At the LDA level, trigonal Mo2Se3Te (P3m1, #156) (under uniaxial strain of -1.5% in the [11-20] direction) shows a mean atomic volume of 20.4 Å3/atom.
According to r²SCAN, orthorhombic In2Al2As3P (Amm2, #38) has a mean atomic volume of 24.8 Å3/atom.
In the lab, InN (P63mc) shows a volume of 15.39 Å³/atom (diffraction). According to PBE, rock-salt indium nitride (Fm-3m, #225) has a mean atomic volume of 13.3 Å3/atom.
Experimentally, Ga2S3 (Cc) has a volume of 21.34 Å³/atom (294 K, diffraction). At the PBE level, rhombohedral Ga2S3 (gallium(III) sulfide) (R-3c, #167) shows a mean atomic volume of 18.8 Å3/atom.
Experimentally, SnS (Fm-3m) has a volume of 24.39 Å³/atom (diffraction). According to PET-MAD-S 1.6 (machine-learned potential), rock-salt SnS (Fm-3m) has a mean atomic volume of 24.7 Å3/atom.
At the PBE level, trigonal GeSi5C6 (P3m1, #156) shows a mean atomic volume of 10.8 Å3/atom.
When unstrained NaMgAs (P4/nmm) is measured, the volume is 23.26 Å³/atom (diffraction). At the PBE+D3(BJ) level, tetragonal NaMgAs (P4/nmm, #129) (-2.4% (001) biaxial strain) shows a mean atomic volume of 21.5 Å3/atom.
At the r²SCAN level, monoclinic Ge2Si5C5 (Cm, #8) (at a pressure of 12 GPa) (remark: doubtful: the cells may differ in a second way, such as a distortion that only some of them made, so their differences needn't come from the stated change) shows a mean atomic volume of 12.0 Å3/atom.
According to LDA, rhombohedral HgZnSeTe (R3m, #160) has a mean atomic volume of 27.2 Å3/atom.
In experiments on Ge (Fd-3m), the volume is 22.63 Å³/atom (diffraction). At the MACE-MPA-0 (machine-learned potential) level, hexagonal-diamond germanium (P63/mmc, #194) (initially hexagonal diamond) shows a mean atomic volume of 23.6 Å3/atom.
In the lab, unstrained La3Ni2B2N3 (I4/mmm) shows a volume of 14.30 Å³/atom (diffraction). At the r²SCAN level, tetragonal La3Ni2B2N3 (I4/mmm, #139) (-1.2% (001) biaxial strain) shows a mean atomic volume of 13.9 Å3/atom.
Measurements on RuSe2 (Pa-3) find a volume of 17.41 Å³/atom (diffraction). At the PET-OMat-S (machine-learned potential) level, orthorhombic RuSe2 (ruthenium diselenide) (Pnnm, #58) shows a mean atomic volume of 18.7 Å3/atom.